Calculated properties

crystal; symmetry; functional; remark; formation energy [eV/atom]; experiment
IrAg2CuAl4; P3m1; r2SCAN meta-GGA; -; -0.30; -
In4SiGeS10; P1; PET-OMat-S (machine-learned potential); -; -0.46; -
KCO2H; Cmcm; DFT-LDA; doubtful: it includes the strain energy of another functional's geometry; -1.46; formation enthalpy -679.7 kJ/mol (298.15 K, critically evaluated thermochemical data)
LaPtSbO6; P-31c; HSE06 hybrid DFT; -; -1.88; -
C2H9N4O4P; Cc; MACE-MPA-0+D3(BJ) (machine-learned potential); -; -0.92; -
ErZr2Ga4; I4/mmm; r2SCAN meta-GGA; doubtful: it includes the strain energy of another functional's geometry; -0.65; -
Bi2MnAlO6; P4/mmm; vdW-DF2; doubtful: it includes the strain energy of another functional's geometry; -1.83; -
PbZrO3 (lead zirconate); R-3c; MACE-MPA-0 (machine-learned potential); -; -2.58; -
WPt5; P4/mmm; MACE-MPA-0 (machine-learned potential); -; -0.16; -
Pb4GeSe4Te; R3m; DFT (PBEsol); -; -0.44; -
Ag3AsS4; Pmn21; PBEsol+D3; doubtful: it includes the strain energy of another functional's geometry; -0.11; -
Mg3Sn2S2Te3; R3m; PET-OMat-S (machine-learned potential); -; -0.71; -